DFT results

Q: What does PBE give for HfZr3CN3 (R3m) (+1.2% biaxial strain in the (0001) plane)?
A: The DOS within ~0.2 eV of E_F is 0.312 states/eV per atom, the strain energy E_s is 5.020 meV atom⁻¹ and the average in-plane stress (tensile positive) is 5.507 GPa.

Q: What does PBE give for SnGeSi4N8 (Pm, monoclinic) (ε_biax = -3% in the (001) plane)?
A: The atomic volume is 11.4 A^3/atom.

Q: What does PBEsol give for ZnScAlO4 (Imma, orthorhombic)?
A: The calculated bandgap energy is 3.38 eV.

Q: What does HSE06 give for Al4N3P (P-6m2, hexagonal)?
A: The calculated lowest direct bandgap is 1.187 eV.

Task: estimate the SevenNet-l3i5 (machine-learned potential) result for manganese telluride (Fm-3m, cubic) (remark: not the ground state; without LO-TO splitting).
Answer: highest Γ-point phonon frequency 131 cm⁻¹
As measured, MnTe (F-43m) has a highest zone-centre phonon of 190 cm⁻¹ (film, 17 K, Raman scattering).

Q: What does PET-MAD-S 1.6 (machine-learned potential) give for rock-salt HgTe (Fm-3m)?
A: The G_VRH is 18.88 GPa, the Young's modulus (Voigt–Reuss–Hill average) is 50.51 GPa, the E − E_WZ is 148.6 meV atom⁻¹, the ν_H is 0.338, the polycrystalline longitudinal elastic wave velocity v_l is 2.837 km/s and the transverse acoustic velocity v_T in polycrystalline form is 1.403 km/s.
As measured, HgTe (F-43m) has a shear modulus of 14.7 GPa, a Young's modulus of 39.4 GPa (290 K, Hill average from single-crystal stiffnesses), a Poisson's ratio of 0.344 (isotropic average of measured elastic constants) and a longitudinal speed of sound of 2.76 km/s (298 K).

Task: estimate the PBE result for Ru4PtCu4Al3 (Cm, monoclinic) (ε_biax = -2% in the (001) plane).
Answer: atomic volume 13.3 A^3/atom

Q: What does PBEsol give for ZnSiPSb (Pmm2, orthorhombic)?
A: The mean Fermi velocity ⟨v_F⟩ is 3.062 10⁵ m/s.

Task: estimate the LDA result for BaSrNbZrO6 (Pmmm, orthorhombic).
Answer: calculated bandgap energy 0.00 eV

Task: estimate the PET-OMat-S (machine-learned potential) result for C15 ZrZn2 (Fd-3m) (-1% uniaxial strain along [001]).
Answer: atomic volume 16.9 A^3/atom
Measurements on unstrained ZrZn2 (Fd-3m) find a volume of 16.86 Å³/atom (diffraction).

Q: What does PBEsol give for PbCdTe2O6 (Pm, monoclinic)?
A: The m_h* (harmonic average over directions) is 0.672 m_e.

Q: What does r²SCAN give for CoAl3 (P4/mmm) (remark: without LO-TO splitting)?
A: The highest Γ-point phonon frequency is 330 cm⁻¹.

Q: What does PBEsol give for a sheet of Hf2ZrS2Se4 (+1% biaxial strain in its plane)?
A: The calculated bandgap energy is 0.61 eV.

Q: What does PBEsol give for Ru4GeSi3 (R3, rhombohedral)?
A: The bulk elastic modulus is 222 GPa.

Task: estimate the MACE-MPA-0 (machine-learned potential) result for Pt6Ge2Si (P-6, hexagonal).
Answer: atomic volume 15.5 A^3/atom

Task: estimate the LAK result for YSc2Al2N5 (R3m, rhombohedral) (remark: doubtful: it includes the strain energy of another functional's geometry).
Answer: ΔH_f -1.57 eV/atom

Task: estimate the PBE result for WMoN2 (Pmma, orthorhombic) (ε_biax = +2.4% in the (010) plane).
Answer: a-axis length 5.882 Å, cell parameter along the b axis 2.814 Å, cell length c 5.069 Å, density 12.19 g/cm³, mean NN distance 2.208 Å and shortest bond length from Mo to its first coordination sphere 2.223 Å

Task: estimate the PBEsol result for NbMoN2 (P-6m2) (+1% biaxial strain in the (0001) plane).
Answer: DOS within ~0.2 eV of E_F 0.440 states/eV per atom, mean Fermi velocity ⟨v_F⟩ 4.036 10⁵ m/s, strain energy E_s 4.342 meV atom⁻¹ and average in-plane stress (tensile positive) 6.898 GPa

Q: What does PBE give for 21R-silicon carbide (-3% strain along [1-100], no Poisson relaxation)?
A: The calculated bandgap energy is 1.47 eV.
Measurements on unstrained SiC (21R, R3m) find a band gap of 2.86 eV (4.2 K, indirect, exciton gap (exciton binding energy not added)).

Task: estimate the PET-OMat-S (machine-learned potential) result for TlBiMo2O6 (Pmm2, orthorhombic).
Answer: atomic volume 14.0 A^3/atom

Q: What does HSE06 give for sodium sulfide (Fm-3m, cubic)?
A: The calculated lowest direct bandgap is 3.681 eV.

Task: estimate the PBEsol result for ZrC (P63mc) (started as P63mc (form 1)).
Answer: atomic volume 15.9 A^3/atom
When ZrC (Fm-3m) is measured, the volume is 12.98 Å³/atom (298 K, diffraction).

Q: What does MACE-MPA-0 (machine-learned potential) give for a sheet of FeS?
A: The min. optical phonon freq. at Γ (imag. as negative) is 212.2 cm⁻¹.

Q: What does LDA give for bismuth selenobromide (Pnma, orthorhombic) (lattice parameters set to BiSeI values)?
A: The calculated lowest direct bandgap is 1.480 eV.
As measured, BiSeBr (Pnma) has a smallest direct gap of 1.54 eV (film, room-temperature photoluminescence peak).